Simulation summary

## Sr₂Ca₃Bi₂O₂ in P4̄m2
DFT-PBEsol results
bulk modulus: 50 GPa

## Ga₃AlN₂P₂ in P3m1
DFT-PBEsol results
bulk modulus: 115 GPa

## CsYIn₂BrCl₅ in P1
DFT-r2SCAN results
bulk modulus: 5 GPa

## Nb₃Rh₂Pt in P4/mmm
SevenNet-0 (machine-learned potential) results
bulk modulus: 229 GPa

## NiAu₄Cu₂ in I4/mmm
EAM (force field) results
bulk modulus: 120 GPa

## cotunnite-type SrH2 in Pnma
DFT-r2SCAN results
bulk modulus: 40 GPa
expt.: SrH2 (P63/mmc): bulk modulus = 42.4 GPa (extrapolated to zero pressure from above about 7 GPa, at room temperature, by x-ray diffraction under compression, on a powder)

## Mn₂Co₃In in Cmmm
PET-OMat-S (machine-learned potential) results
bulk modulus: 154 GPa

## SrLaAg2Ga2 in P-3m1
DFT-PBEsol results
bulk modulus: 47 GPa

## Mg₃Rh₂Cu in Cmmm
PET-OMat-S (machine-learned potential) results
bulk modulus: 100 GPa

## NiCuAl₂ in Cm
DFT-PBEsol results
bulk modulus: 148 GPa

## Hg₄ZnSTe₄ in Cm
Stillinger-Weber (force field) results
bulk modulus: 48 GPa

## B₄PAsSb₂ in Amm2
PET-OMAD-S (machine-learned potential) results
bulk modulus: 121 GPa

## CsLiOsO₄ in I4̄
DFT-PBEsol results
bulk modulus: 16 GPa

## Ag₂MgSiO₄ in I4̄2m
SevenNet-0 (machine-learned potential) results
bulk modulus: 106 GPa

## BeCdZn₂S₄ in R3m
DFT-PBEsol results
bulk modulus: 75 GPa

## Zr4InC2Se in P-6m2
DFT-PBEsol results
bulk modulus: 143 GPa

## Ti₄CuAgAl₆ in C2/m
SevenNet-l3i5 (machine-learned potential) results
bulk modulus: 107 GPa

## V₅Fe₂Ru in Cmmm
PET-OMat-S (machine-learned potential) results
bulk modulus: 202 GPa

## Ir₂AuZn₃ in Cmmm
PET-OMAD-S (machine-learned potential) results
bulk modulus: 193 GPa

## AgLiCdSiS4 in I-4
DFT-HSE06 results
bulk modulus: 51 GPa

## Gd₂Ni₂GeSi in P6̄m2
DFT-r2SCAN results
bulk modulus: 103 GPa

## LuGeBi in Cmcm
SevenNet-l3i5 (machine-learned potential) results
bulk modulus: 65 GPa

## ZrHf₃CN₃ in Amm2
DFT-PBEsol results
bulk modulus: 271 GPa

## Ir₃Mg in Cmmm
DFT-PBEsol results
bulk modulus: 272 GPa

## In₂Ga₂Al₃Sb₇ in R3m
DFT-PBEsol results
bulk modulus: 49 GPa

## TiPtCu₂ in P4/mmm
DFT-PBEsol results
bulk modulus: 184 GPa

## Na₃AlAsP in C2/m
DFT-PBEsol results
bulk modulus: 25 GPa

## Al₃BSb₂As₂ in Amm2
DFT-PBEsol results
bulk modulus: 67 GPa

## MoCu2Al in P4mm
DFT-PBEsol results
bulk modulus: 178 GPa

## MgScGaS4 in Imma
DFT-PBEsol results
bulk modulus: 81 GPa

## PdV2O6 in C2/m
DFT-PBEsol results
bulk modulus: 53 GPa

## LiRuCl₆ in P1̄
PET-OMat-S (machine-learned potential) results
bulk modulus: 13 GPa